DFT results

When Zr2N2Se (space group P63/mmc, hexagonal) is calculated with r²SCAN, the hole effective mass in the heaviest direction is 0.61 m_e, the vertical energy spacing from the valence band edge to the next band below is 0.22 eV, the minimum interband spacing to the next-higher band over near-edge electron states is 0.39 eV, the minimum splitting between the top two valence bands near the VBM is 0.14 eV, the energy separation between the CBM and the opposite-spin conduction band edge is 0.00 eV and the depth of the highest opposite-spin valence state below the valence band maximum is 0.00 eV.
When CuSi2AsP2 (space group Cc, monoclinic) is calculated with r²SCAN+rVV10, the hole effective mass in the heaviest direction is 1.63 m_e, the vertical energy spacing from the valence band edge to the next band below is 0.35 eV, the minimum interband spacing to the next-higher band over near-edge electron states is 0.27 eV, the minimum splitting between the top two valence bands near the VBM is 0.27 eV, the heavier-carrier mean m* is 0.38 m_e and the contrast between the preferred directions of electrons and holes is 9.0.
We ran r²SCAN on wulfenite (lead(II) molybdate) and found that its hole effective mass in the heaviest direction is 3.64 m_e, its vertical energy spacing from the valence band edge to the next band below is 0.61 eV, its minimum interband spacing to the next-higher band over near-edge electron states is 0.44 eV, its minimum splitting between the top two valence bands near the VBM is 0.20 eV, its energy separation between the CBM and the opposite-spin conduction band edge is 0.00 eV and its depth of the highest opposite-spin valence state below the valence band maximum is 0.00 eV.
When cinnabar-type mercuric selenide is calculated with r²SCAN+rVV10, the hole effective mass in the heaviest direction is 3.41 m_e, the vertical energy spacing from the valence band edge to the next band below is 0.16 eV, the minimum interband spacing to the next-higher band over near-edge electron states is 1.92 eV, the minimum splitting between the top two valence bands near the VBM is 0.00 eV, the energy separation between the CBM and the opposite-spin conduction band edge is 0.00 eV and the depth of the highest opposite-spin valence state below the valence band maximum is 0.00 eV. As measured, HgSe (zinc blende, F-43m) has a hole mass of 0.78 m_e (single value).
We ran r²SCAN on Sr2BiSbO6 (space group P21/c, monoclinic) and found that its hole effective mass in the heaviest direction is 3.48 m_e, its vertical energy spacing from the valence band edge to the next band below is 0.00 eV, its minimum interband spacing to the next-higher band over near-edge electron states is 0.09 eV, its minimum splitting between the top two valence bands near the VBM is 0.00 eV, its energy separation between the CBM and the opposite-spin conduction band edge is 0.00 eV and its depth of the highest opposite-spin valence state below the valence band maximum is 0.00 eV.
When Ca2MnZnSb2F2 (space group R3m, rhombohedral) is calculated with r²SCAN (remark: or more), the hole effective mass in the heaviest direction is 50 m_e.
We ran r²SCAN+D4 on bismuth disulfide (space group C2/m, monoclinic) and found that its hole effective mass in the heaviest direction is 2.23 m_e, its vertical energy spacing from the valence band edge to the next band below is 0.14 eV and its hole Fermi surface complexity factor is 4.0.
We ran r²SCAN on SrBeO2 (space group Cmce, orthorhombic) and found that its hole effective mass in the heaviest direction is 25.95 m_e, its vertical energy spacing from the valence band edge to the next band below is 0.15 eV, its minimum interband spacing to the next-higher band over near-edge electron states is 0.47 eV, its minimum splitting between the top two valence bands near the VBM is 0.06 eV, its energy separation between the CBM and the opposite-spin conduction band edge is 0.00 eV and its depth of the highest opposite-spin valence state below the valence band maximum is 0.00 eV.
We ran r²SCAN on cubic zinc dioxide and found that its hole effective mass in the heaviest direction is 1.24 m_e, its vertical energy spacing from the valence band edge to the next band below is 0.00 eV, its minimum interband spacing to the next-higher band over near-edge electron states is 0.36 eV and its minimum splitting between the top two valence bands near the VBM is 0.00 eV.
We ran r²SCAN+rVV10 on MgAl2S4 (space group P63mc) (remark: or more) and found that its hole effective mass in the heaviest direction is 50 m_e.
When LuInGa2O6 (space group P31m, trigonal) is calculated with r²SCAN, the hole effective mass in the heaviest direction is 6.67 m_e, the vertical energy spacing from the valence band edge to the next band below is 0.21 eV, the minimum interband spacing to the next-higher band over near-edge electron states is 1.59 eV, the minimum splitting between the top two valence bands near the VBM is 0.03 eV, the energy separation between the CBM and the opposite-spin conduction band edge is 0.00 eV and the depth of the highest opposite-spin valence state below the valence band maximum is 0.00 eV.
We ran r²SCAN+rVV10 on chalcopyrite zinc tin diarsenide and found that its hole effective mass in the heaviest direction is 0.37 m_e, its hole DOS mass is 1.16 m_e, its vertical energy spacing from the valence band edge to the next band below is 0.00 eV and its minimum splitting between the top two valence bands near the VBM is 0.00 eV. As measured, ZnSnAs2 (I-42d) has a hole mass of 0.43 m_e (single crystal, 296 K, Seebeck and Hall data).